Computed values

Task: estimate the DFT (r2SCAN) result for U3CS2 [P-3m1].
Answer: V/N 20 Å³/atom

Task: estimate the DFT (r2SCAN) result for pentlandite-type Co₈PdS₈.
Answer: V/N 14 Å³/atom

Q: What does DFT (r2SCAN) give for LaPd6Al [I4/mmm]?
A: The V/N is 17 Å³/atom.

Task: estimate the r2SCAN+rVV10 result for BaHg₃Se₄ [I222].
Answer: V/N 29 Å³/atom

Task: estimate the r2SCAN+D4 result for gallium(III) hydride (GaH₃) [P2₁/c].
Answer: V/N 14 Å³/atom

Task: estimate the r2SCAN+U result for FeRuTa₂O₈ [Imm2].
Answer: V/N 11 Å³/atom

Q: What does r2SCAN+rVV10 give for Rb₂LiGdCl₆ [Fm-3m]?
A: The V/N is 27 Å³/atom.

Task: estimate the hybrid DFT (HSE06) result for Ba₂MnIF₅ [Immm].
Answer: V/N 20 Å³/atom

Task: estimate the DFT (PBEsol) result for RuReO₄ [I4₁md].
Answer: V/N 11 Å³/atom

Q: What does r2SCAN+U give for In₂V₂O₇ [C2]?
A: The V/N is 16 Å³/atom.

Q: What does DFT (PBEsol) give for Sc₅Sb₃ [P6₃/mcm]?
A: The V/N is 22 Å³/atom.

Task: estimate the DFT (r2SCAN) result for Li3CuO2 [P42/mcm].
Answer: V/N 9 Å³/atom

Task: estimate the DFT (r2SCAN) result for YSbO₃ [Pnma].
Answer: V/N 15 Å³/atom

Task: estimate the DFT (r2SCAN) result for MgAgAs-type TiPtGe.
Answer: V/N 18 Å³/atom

Q: What does DFT (r2SCAN) give for CsTl₂CrTe₃ [P1]?
A: The V/N is 37 Å³/atom.

Q: What does DFT (r2SCAN) give for Na2Zn2TeO6 [C2221]?
A: The V/N is 12 Å³/atom.

Q: What does DFT (r2SCAN) give for Sr₃Mn₂Al₂As₂O₅ [I4/mmm]?
A: The V/N is 15 Å³/atom.

Q: What does r2SCAN+rVV10 give for AgCoP₂Se₆ [P-31c]?
A: The V/N is 23 Å³/atom.

Task: estimate the r2SCAN+U result for Al7CrO10(OH)4 [P1].
Answer: V/N 8 Å³/atom

Q: What does DFT (r2SCAN) give for HSiBO₃ [R3]?
A: The V/N is 28 Å³/atom.

Task: estimate the DFT (r2SCAN) result for Na₄CuO₄ [I4/m].
Answer: V/N 13 Å³/atom

Q: What does r2SCAN+rVV10 give for caesium manganese bromide (CsMnBr₃) [P6₃/mmc]?
A: The V/N is 32 Å³/atom.
In the lab, it shows a volume of 32.76 Å³/atom (diffraction).

Task: estimate the DFT (PBE) result for CaCePt₂ [Fm-3m].
Answer: V/N 22 Å³/atom

Task: estimate the DFT (PBE) result for Li3Ge [Cmmm].
Answer: V/N 16 Å³/atom